PET-OMat-S+D3(BJ) (machine-learned potential) run on LuBi2O4Cl in P4/mmm, biaxial ε∥ = -1.5%, (001) plane finished: atomic volume = 16 A^3/atom; vs expt.: unstrained LuBi2O4Cl (P4/mmm): volume = 16.18 Å³/atom (diffraction)
r2SCAN meta-GGA run on TiO2-II in Pbcn, -1% uniaxial strain along [010] finished: atomic volume = 10 A^3/atom; vs expt.: unstrained TiO2 (P42/mnm): volume = 10.41 Å³/atom (diffraction)
MACE-MPA-0 (machine-learned potential) run on NaBiSn2O6 in P4mm finished: atomic volume = 15 A^3/atom
RPBE+D4+SOC run on Hg2Zn4Se3Te3 in P3m1 finished: atomic volume = 27 A^3/atom
r2SCAN+rVV10 run on ordered Sn0.25Ge0.375Si0.375 in Cm, uniaxial strain ∥ [001]: -0.8% finished: atomic volume = 24 A^3/atom
MEAM (force field) run on Mn3Fe4Co in C2/m, uniaxial strain ∥ [100]: -1% finished: atomic volume = 12 A^3/atom
PET-OMat-S (machine-learned potential) run on SrCaCo2O5 in Pmmm finished: atomic volume = 12 A^3/atom
DFT (PBEsol) run on ordered Ga0.875Al0.125P in P3m1 finished: atomic volume = 20 A^3/atom
DFT (PBE) run on CaCdGe in P-62m finished: atomic volume = 24 A^3/atom
DFT-LDA run on PdCo2Si6 in P-3m1 finished: atomic volume = 13 A^3/atom
r2SCAN+rVV10 run on CdAuSb in P4/nmm finished: atomic volume = 25 A^3/atom
DFT (PBE) run on BaSrTi2O6 in Amm2, +3% uniaxial strain along [010] finished: atomic volume = 13 A^3/atom